Simulation summary

Within DFT-LDA, ordered Sr₀.₂₅Ca₀.₇₅AuAs (C2/m) (remark: doubtful: it includes the strain energy of another functional's geometry) is found to have an E_f of -0.91 eV/atom. CuGaO₆Sn₂ (R3) was studied in DFT (PBEsol), where its E_f equals -1.44 eV/atom. IrPtTi (P6₃/mmc) was studied in PET-OMAD-S (machine-learned potential), where its E_f equals -0.79 eV/atom. Within r2SCAN+D3(BJ), Ge₃S₂Se₆Zr (Pm) is found to have an E_f of -0.51 eV/atom. Within MACE-MPA-0 (machine-learned potential), AsBaRu (P4/nmm) is found to have an E_f of -0.66 eV/atom. Within DFT-LDA, Ga₂SSeTe (Cc) is found to have an E_f of -0.56 eV/atom. AgPd₂Sr₂ (Immm) was studied in hybrid DFT (HSE06), where its E_f equals -0.62 eV/atom. When SrSi (Cmcm) is measured, the formation enthalpy is -103.4 kJ/mol (powder, 298 K, Knudsen effusion mass spectrometry and weight loss). CrB-type strontium monosilicide was studied in WC (remark: doubtful: it includes the strain energy of another functional's geometry), where its E_f equals -0.51 eV/atom. In experiments on CuPd (Pm-3m), the formation enthalpy is -25.3 kJ/mol, or -0.131 eV/atom. CuPd (R3̄m) was studied in r2SCAN+rVV10 (remark: doubtful: it includes the strain energy of another functional's geometry), where its E_f equals -0.09 eV/atom. CuGaNb₄ (I422) was studied in hybrid DFT (HSE06), where its E_f equals -0.10 eV/atom. Within DFT (PBEsol), BiGaTe₂ (R3̄m) is found to have an E_f of -0.20 eV/atom. PoAlGaTe4 (I-4) was studied in DFT (PBEsol), where its E_f equals -0.26 eV/atom.